Computed values

## SnGe (space group No. 44), biaxially strained by +1% in the (001) plane
PET-OMAD-S (machine-learned potential) results
strain energy: 1.245 meV per atom
avg. in-plane stress (+ = tension): 0.691 GPa

## ScPb2TaO6 (space group No. 25), Pmm2 atomic arrangement with 67% mixed pairs
PBEsol results
density: 8.996 g/cm3
mean NN distance: 2.080 angstrom
a-axis lattice constant: 4.032 angstrom
unit-cell parameter b: 5.769 angstrom
unit-cell edge length c: 5.844 angstrom

## Hf2AuCuSi4 (space group No. 115)
r²SCAN results
computed bandgap: 0.00 eV

## Nb2TiWO8 (space group No. 8), under an applied pressure of 6 GPa
r²SCAN results
remark: doubtful: the cells may differ in a second way, such as a distortion that only some of them made, so their differences needn't come from the stated change
a-axis lattice constant: 12.32 angstrom
unit-cell parameter b: 3.965 angstrom
unit-cell edge length c: 6.298 angstrom
density: 6.168 g/cm3
mean NN distance: 1.904 angstrom
minimum distance from W to its nearest neighbors: 1.899 angstrom

## Ba2FeO3 (space group No. 15)
r²SCAN results
maximum local spin moment: 3.430 μB

## CuPt-type InGaP2, biaxially strained by -2.4% in the (10-10) plane
PBE results
strain energy: 12.26 meV per atom
avg. in-plane stress (+ = tension): -3.493 GPa

## VMoO5 (space group P4/n)
PET-OMat-S (machine-learned potential) results
average volume per atom: 14.7 Å^3/atom
experiment: volume = 13.30 Å³/atom (diffraction)

## cadmium metastannate (CdSnO3) (space group No. 155)
SevenNet-0 (machine-learned potential) results
c44: 45.96 GPa
ν (Hill average): 0.360
polycrystalline longitudinal sound velocity: 5.451 km/s
transverse wave speed c_T in a polycrystalline solid: 2.551 km/s
elastic Debye temperature θ_D: 358.9 K
experiment: CdSnO3 (perovskite structure, Pnma): longitudinal speed of sound = 6.33 km/s (polycrystal), transverse speed of sound = 3.38 km/s (polycrystal)

## In8GeSiO16 (space group No. 2)
TPSS results
effective mass of electrons: 0.22 m_e

## HgCdZn2O4 (space group No. 156)
PET-OMat-S (machine-learned potential) results
remark: without LO-TO splitting
top zone-centre optical mode: 542 cm-1

## Mo2TiS3Se3, two-dimensional structure
PBE results
remark: doubtful
WF: 4.92 eV

## Sr2ZrRuO6 (space group No. 87)
PBEsol results
density of states N(E) averaged over approximately E_F ± 0.2 eV: 0.270 states/eV per atom
spin polarization ratio near the Fermi energy: -96.19 %
maximum local spin moment: 1.081 μB

## InGaAl2N4 (space group No. 111)
SevenNet-l3i5+D3(BJ) (machine-learned potential) results
formation enthalpy: -0.87 eV per atom

## WMoSi2C4 (space group No. 156), biaxially strained by +1% in the (0001) plane
LDA results
density of states N(E) averaged over approximately E_F ± 0.2 eV: 0.371 states/eV per atom

## hafnium titanate (HfTiO4) (space group No. 7), [010] axis strained uniaxially by +3.6%
PBE results
average volume per atom: 11.1 Å^3/atom

## VCoSi (space group No. 216)
PBE results
effective mass of electrons: 0.36 m_e